DFT results

| formula | symmetry | case | method | remark | result | experimental value |
|---|---|---|---|---|---|---|
| rhombohedral AlMg | #166 | In on the Al site (In<sub>Al</sub>), sublattice concentration 1/16 | PBEsol | doubtful: it includes the strain energy of another functional's geometry | substitution energy E<sub>sub</sub> -0.17 eV | - |
| MoSi2C3 | P3m1 | neutral Mo vacancy (site 1 of 2), 48-atom cell, from the pure elements | r2SCAN | - | ΔE<sub>f</sub> 2.75 eV | - |
| Ga2PAs | P3m1 | (11-20) surface, 5.9 Å film | PBEsol | - | calculated E<sub>g</sub> 0.85 eV | bulk Ga2PAs (alloy, F-43m): band gap = 2.0 eV (300 K) |
| monoclinic AgMo<sub>3</sub> | #10 | - | r2SCAN | - | DOS within ~0.4 eV of E<sub>F</sub> 0.731 states/eV per atom | - |
| InBi | P4/nmm | (100) surface, 12.4 Å film | PW91 | doubtful: it includes the strain energy of another functional's geometry | surface energy σ 0.39 J/m² | - |
| orthorhombic SnHfO<sub>4</sub> | #31 | - | MACE-MPA-0+D3(BJ) (machine-learned potential) | - | bulk modulus 200 GPa | - |
| monoclinic Cu<sub>7</sub>AgO<sub>4</sub> | #10 | Cl on the O site (Cl<sub>O</sub>) (4-fold site), sublattice concentration 1/8 | MACE-MPA-0 (machine-learned potential) | - | substitution energy E<sub>sub</sub> 1.88 eV | - |
| rhombohedral ordered Mg<sub>0.5</sub>Zn<sub>0.5</sub>Se | #166 | (10-10) face, slab thickness = 6.6 Å | PBEsol | - | valence band maximum below the vacuum level 4.90 eV | - |
| tetragonal PbSnO<sub>2</sub> | #129 | - | HSE06@PBE | - | calculated lowest direct bandgap 2.390 eV | - |
| Si3SnGe2 | Cm | - | GFN1-xTB (tight binding) | - | mean atomic volume 24.1 Å^3/atom | - |
| rhombohedral ordered AlTe<sub>0.5</sub>Se<sub>0.5</sub> | #160 | ultrathin sheet, 2-layer stack | HSE06@PBE | doubtful | conduction band minimum below the vacuum level 3.50 eV | - |
| rhombohedral MoS<sub>2</sub> | - | ultrathin sheet, number of layers: 1 | LAK | - | valence band maximum below the vacuum level 6.18 eV | MoS2 (2H monolayer, P63/mmc): ionisation energy = 6.02 eV (monolayer, UPS) |
| Hf6Ni16Ge7 | Fm-3m | As substituting for Ge (site 2 of 2), 1 in 7 | PBEsol | - | DOS within ~0.4 eV of E<sub>F</sub> 0.570 states/eV per atom | - |
| Cd2Hg3Se2Te3 | Cm | (010) surface, 9.2 Å film | r2SCAN+rVV10 | - | conduction band minimum below the vacuum level 4.30 eV | - |
| rhombohedral AlLuO<sub>3</sub> | #161 | - | PBEsol | - | mean atomic volume 9.9 Å^3/atom | - |
| trigonal ordered Hg<sub>0.25</sub>Zn<sub>0.75</sub>S | #156 | (11-20) face, slab thickness = 7.7 Å | PBEsol | - | conduction band minimum below the vacuum level 4.08 eV | - |
| CoNi2 | P-3m1 | - | PBEsol | - | formation energy from the elements 0.00 eV/atom | - |
| orthorhombic ZnSiN2 | Pna21 | (010) surface, 12.5 Å film | LDA | doubtful: it includes the strain energy of another functional's geometry | surface energy σ 2.57 J/m² | - |
| HfO<sub>2</sub> | - | (100)-cut slab, roughly 7 Å in thickness, outermost O sites occupied by S | optB88-vdW | - | WF 4.37 eV | - |
| cubic SrF<sub>2</sub> | - | (111) face, slab thickness = 9.9 Å | r2SCAN | - | conduction band minimum below the vacuum level 0.89 eV | - |
| monoclinic SiGe<sub>2</sub>N<sub>4</sub> | #11 | - | r2SCAN | - | mean atomic volume 11.7 Å^3/atom | - |
| hexagonal Laves phase FeBe<sub>2</sub> | - | (10-10) face, slab thickness = 3.6 Å | PBEsol | - | average distance from each atom to its closest neighbor 2.126 Å; film thickness t from the outermost nuclear positions 2.525 Å; shortest interatomic contact 1.996 Å | - |
| Sn6C5Ge | P3m1 | - | LDA | - | DOS within ~0.4 eV of E<sub>F</sub> 0.132 states/eV per atom | - |
| trigonal CrRe<sub>2</sub> | #164 | (0001) face, slab thickness = 19.7 Å | PW91 | doubtful: it includes the strain energy of another functional's geometry | surface energy σ 2.18 J/m² | - |
| 2H-SnS<sub>2</sub> | #164 | neutral Li at an interstitial site (Li<sub>i</sub>), supercell of 27 atoms, under sulfur-rich conditions | r2SCAN+rVV10 | doubtful: it includes the strain energy of another functional's geometry | ΔE<sub>f</sub> -1.61 eV | - |
| trigonal Al<sub>2</sub>NP | #156 | (11-20) face, slab thickness = 8.6 Å | LDA | - | valence band maximum below the vacuum level 5.14 eV | - |
| trigonal ZnCd<sub>3</sub>Se<sub>2</sub>Te<sub>2</sub> | #156 | neutral Te-on-Se antisite defect (Te<sub>Se</sub>) (next to 3 Cd and 1 Zn), 32-atom cell, chemical potentials of the pure elements | r2SCAN+D4 | doubtful: it includes the strain energy of another functional's geometry | ΔE<sub>f</sub> 0.51 eV | - |
| orthorhombic Al<sub>5</sub>Ag<sub>2</sub>Ni | #25 | - | EAM (force field) | doubtful: it relaxed to a cell whose proportions differ from the given one's by over 8% | Hill-averaged shear modulus G<sub>H</sub> 32.94 GPa; isotropic Young's modulus in the Voigt–Reuss–Hill (VRH) scheme 89.44 GPa | - |
| tetragonal Al<sub>3</sub>CuLa | #107 | - | r2SCAN | - | DOS within ~0.2 eV of E<sub>F</sub> 0.262 states/eV per atom | - |
| MgSiO3 | R32 | neutral Mg vacancy, 40-atom cell, from the pure elements | PBEsol | doubtful: it includes the strain energy of another functional's geometry | ΔE<sub>f</sub> 7.96 eV | - |
| orthorhombic HfWO<sub>4</sub> | #31 | (100) face, slab thickness = 7.6 Å | PET-MAD-S 1.6 (machine-learned potential) | - | surface energy σ 1.59 J/m² | - |
| BC8 Si | - | (110) face, 14.1 Å thick hydrogen-passivated film | r2SCAN+rVV10 | doubtful: it includes the strain energy of another functional's geometry | γ (relative to bulk and molecular H<sub>2</sub>) 0.181 J/m² | - |